ordered WS₁.₅Se₀.₅ [Cm, No. 8], isolated sheet, 1 monolayer by PET-OMAD-S+D3(BJ) (machine-learned potential) -> cleavage energy 0.91 J/m²
Co₂ZrSi₂ (cobalt zirconium silicide) [I4/mmm, No. 139], (100) facet, 5.6 Å thin film by PW91 (remark: doubtful: it includes the strain energy of another functional's geometry) -> surface energy 2.51 J/m²
Mg₂ZnS₃ (magnesium zinc sulfide) [Immm, No. 71] by PBE -> lattice constant a 3.670 Å, lattice constant b 5.191 Å, lattice constant c 10.99 Å
MnReGe2 [P21], (001) surface, 9.6 Å film by PBEsol -> net moment 0.45 μB per atom
zinc-blende GaN [F-43m], O substituting for N, 1 in 16 by PBE -> lattice constant a 4.570 Å, mean distance from the doped site to its 4 nearest neighbours 2.058 Å, change in volume per atom 1.389 %
RuCoAl₂ intermetallic [P4/mmm, No. 123], neutral vacant ruthenium site (Va_Ru), 32-atom simulation cell by PBEsol -> density of states within about 0.4 eV of the Fermi level 0.605 states/eV per atom
CoIrCl6 [C2] by rev-vdW-DF2 -> mean electron mass 2.33 electron masses
B2 ruthenium monoaluminide by PBE+SOC -> computed band gap 0.00 eV [experimental value: band gap 0 eV (metallic, no gap)]
MoTi [Pm-3m], (110) surface, 11.1 Å film by PBEsol -> work function 4.65 eV
GeSb₂Te₄ (GST-124) [R3̄m, No. 166], (101̄1) facet, 7.3 Å thin film by PBEsol -> density of states within about 0.2 eV of the Fermi level 0.660 states/eV per atom
TiSnS₃Se [P3m1, No. 156], antimony-for-sulfur substitution (Sb_S) (site 1 of 3), +1.6% (0001) epitaxial strain, dopant fraction 1/12 by optB88-vdW (remark: doubtful) -> net spin moment of the cell 0.084 μB, largest spin moment on one atom 0.030 μB
ordered Hf₀.₅Ti₀.₅O₂ [I4̄m2, No. 119] by PBE -> energy of formation -3.30 eV per atom [experimental value: HfTiO4 (orthorhombic alpha-PbO2 type, disordered, Pbcn): formation enthalpy -2034 kJ/mol (powder, 298 K, oxide-melt solution calorimetry with tabulated oxide enthalpies)]
RhCuAl₄ intermetallic [I422, No. 97], neutral vacant rhodium site (Va_Rh), 24-atom simulation cell by PBE -> density of states within about 0.4 eV of the Fermi level 0.416 states/eV per atom
CeRuPO [P4/nmm, No. 129], (100) facet, 7.9 Å thin film by PBEsol (remark: doubtful) -> density of states within about 0.2 eV of the Fermi level 1.345 states/eV per atom
ZrSnS₄ (zirconium tin sulfide) [P2/m, No. 10], isolated sheet, 1 monolayer by rSCAN -> electron affinity 6.33 eV
willemite-II trisilicon tetranitride, neutral vacant silicon site (Va_Si), 28-atom simulation cell by r²SCAN -> mean outward shift of the defect site's first shell of neighbours 0.132 Å, largest shift of a host atom 0.152 Å